Calculated properties

When anti-ThCr2Si2-type Gd$_{2}$BiO$_{2}$ (-0.5% uniaxial strain along [001]) is calculated with PBEsol+SOC, the density of states within about 0.2 eV of the Fermi level is 0.153 states/eV per atom, the largest spin moment on one atom is 6.724 μB and the largest orbital moment on one atom, in size is 0.032 μB.
When Cu2 Hf1 S4 Zn1 in I$\bar{4}$2m is calculated with mBJ, the calculated band gap is 1.65 eV.
When C1 Ge3 Si4 in Amm2 is calculated with GFN1-xTB (tight binding), the density of states within about 0.2 eV of the Fermi level is 0.184 states/eV per atom.
We ran PBEsol on BaHgAsH in P4/nmm (-1.5% biaxial strain in the (001) plane, other dimensions held) and found that its calculated band gap is 0.00 eV.
We ran PBEsol on YAgSSe in P21 (remark: doubtful) and found that its mean electronic relative permittivity is 8.998 and its long-wavelength refractive index (mean over directions) is 3.000.
We ran LDA on C4 Hf1 V3 in Pm$\bar{3}$m and found that its volume is 9.4 Å³ per atom.
We ran r²SCAN on Ga1 In1 N6 Sc4 in P3m1 (remark: without LO-TO splitting) and found that its highest zone-center phonon is 674 cm⁻¹.
We ran LDA on Rh3In2S2 in R-3m and found that its density of states within about 0.2 eV of the Fermi level is 0.479 states/eV per atom.
We ran PBEsol on Ga2 Ta3 Zr1 in Fmm2 and found that its volume is 17.2 Å³ per atom.
When TaRhNi4 in F-43m (-1.5% biaxial strain in the (001) plane) is calculated with BLYP, the volume is 12.6 Å³ per atom.
We ran r²SCAN on ordered Zn$_{0.625}$Hg$_{0.375}$S in P3m1 (remark: without LO-TO splitting) and found that its highest zone-center phonon is 338 cm⁻¹.
When aluminum niobate in I$\bar{4}$m2 is calculated with r²SCAN, the volume is 11.4 Å³ per atom.
When Bi2 Fr2 Ga2 O1 in C2/m is calculated with PET-MAD-S 1.6 (machine-learned potential), the bulk modulus is 20 GPa.
We ran HSE06 on Ag4 Au3 in Immm and found that its density of states within about 0.2 eV of the Fermi level is 0.205 states/eV per atom.
When Au2 Cd2 Mg1 Y1 in P$\bar{3}$m1 (+1% biaxial strain in the (0001) plane) is calculated with r²SCAN, the volume is 21.4 Å³ per atom.
We ran SevenNet-l3i5 (machine-learned potential) on Co2 Ge2 Ni1 in R3m (+1.6% uniaxial strain along [11-20]) and found that its volume is 12.1 Å³ per atom.
In experiments on unstrained InS (orthorhombic, Pnnm), the smallest direct gap is 2.58 eV (single crystal, 10 K, optical absorption). When indium monosulfide in Pnnm (-0.5% biaxial strain in the (100) plane) is calculated with optB88-vdW, the calculated smallest direct gap is 1.413 eV.
When Ni5Ag3 in Cmmm (on the lattice of Pd5Ag3) is calculated with PBEsol (remark: without LO-TO splitting), the highest zone-center phonon is 169 cm⁻¹.
When RbLuTe2 in R-3m is calculated with r²SCAN, the static dielectric constant is 11.5.
We ran optB86b-vdW on Al1 Au1 In2 P2 Sb2 in P1 (remark: doubtful: it includes the strain energy of another functional's geometry) and found that its formation energy is -0.08 eV per atom.
When Au2 P2 Se3 Te1 in P1 is calculated with r²SCAN (remark: doubtful: it includes the strain energy of another functional's geometry), the formation energy is -0.05 eV per atom.
In the lab, unstrained TeO2 (paratellurite, P41212) shows a static permittivity of 23.44 (single crystal, 300 K). When TeO2 in C2 (-3% biaxial strain in the (100) plane) is calculated with r²SCAN, the static dielectric constant is 16.9.
In the lab, BaGeF6 (R-3m) shows a density of 4.56 g/cm³. When barium hexafluorogermanate in R$\bar{3}$ is calculated with PBEsol, the density is 4.157 g/cm³, the mean distance to the nearest neighbour is 1.914 Å and the mean distance from the Ba site to its 6 nearest neighbours is 2.616 Å.
We ran PBEsol on Al3 As3 Ga1 P1 in Cm (-1% biaxial strain in the (010) plane) and found that its calculated band gap is 1.24 eV.